First-principles data

monoclinic Ga3Cu2NiZrSc2 (space group #8) by SevenNet-0 (machine-learned potential) => volume 16 Å³ per atom
Sc2GeO5 (space group C2/c) by SG4 => volume 13 Å³ per atom [expt.: volume 12.69 Å³/atom (diffraction)]
Rb2CaCl2Br2 (space group I4/mmm) by r²SCAN => energy of formation -2.4 eV per atom
orthorhombic Sn2Te2Se (space group #36) by HSE => computed band gap 0.0 eV
trigonal PtSnNbS6 (space group #156) by r2SCAN+rVV10 => energy of formation -0.8 eV per atom
hexagonal scandium monoselenide (space group #194) by r2SCAN+rVV10 => elastic Debye temperature 395.6 K
tetragonal ZrBaN2 (space group #129) by HSE (remark: doubtful) => mean electron mass 0.32 electron masses
tetragonal Al2GaCr (space group #139) by r²SCAN => energy of formation -0.2 eV per atom
AgCuCl6 (space group R-3) by vdW-DF3-opt2 => computed band gap 0.0 eV
tetragonal In2AgMnTe4 (space group #121), (001) in-plane biaxial strain of +3% by HSEsol => computed band gap 0.0 eV
TlSe-type GaInSe2 (space group #140), (001) in-plane biaxial strain of +1.2% by GGA-PBEsol => volume 25 Å³ per atom
trigonal Al6CuAgNi2 (space group #156) by MACE-MPA-0 (machine-learned potential) => shear modulus (Hill average) 56.11 GPa, Young's modulus (Hill average) 144.2 GPa, elastic constant C11 189.8 GPa, elastic constant C12 82.35 GPa, elastic constant C13 69.62 GPa, elastic constant C33 183.1 GPa
monoclinic Ag4Ge2S4TeSe (space group #8) by HSE => computed band gap 1.4 eV
Ge4Sn2S3Te3 (space group P3m1) by GW (G₀W₀@HSE06) => computed band gap 0.2 eV
orthorhombic Al2PtCo3Rh2 (space group #47) by r²SCAN => volume 13 Å³ per atom
triclinic Hg2Cu4SiGeS4Se4 (space group #1) by OFR2 (remark: doubtful: the gap is so narrow that the bands may be crossed or inverted) => computed smallest direct gap 0.073 eV
tetragonal ScSbS (space group #129), using the ScAsS cell parameters by HSE (remark: doubtful: the k-mesh, or the interpolation on it, may be too coarse) => density of states within about 0.2 eV of the Fermi level 0.081 states/eV per atom
Mg2Y3Sn (space group P-3m1), on the lattice of Mg2Y3Al by SevenNet-l3i5 (machine-learned potential) => shear modulus (Hill average) 19.12 GPa, Young's modulus (Hill average) 51.42 GPa, elastic constant C11 91.51 GPa, elastic constant C12 43.14 GPa, elastic constant C13 32.73 GPa, elastic constant C33 96.24 GPa
monoclinic GaZn2AgS2Se2 (space group #8) by GGA-PBEsol => energy of formation -0.6 eV per atom
orthorhombic PbH3Br (space group #36) by HSE06+D3 => density 4.745 g/cm³, mean distance to the nearest neighbour 1.953 Å, lattice constant a 7.830 Å, lattice constant b 5.892 Å, lattice constant c 8.803 Å, mean distance from the Pb site to its 3 nearest neighbours 1.730 Å
monoclinic Bi3Sr4SbO14 (space group #12) by r²SCAN => energy of formation -2.0 eV per atom
rhombohedral Al5Sb4As (space group #166) by LAK (remark: doubtful: it includes the strain energy of another functional's geometry) => energy of formation 0.2 eV per atom
NiNb2O6 (space group P42/mnm) by HSE12 => computed band gap 4.0 eV [expt.: NiNb2O6 (columbite-type orthorhombic, Pbcn): band gap 2.2 eV]
tetragonal silica (space group #141), initial symmetry I41/amd by RS-DDH => computed smallest direct gap 10.90 eV [expt.: SiO2 (P42/mnm): optical gap 8.75 eV (single crystal, 290 K, optical absorption threshold)]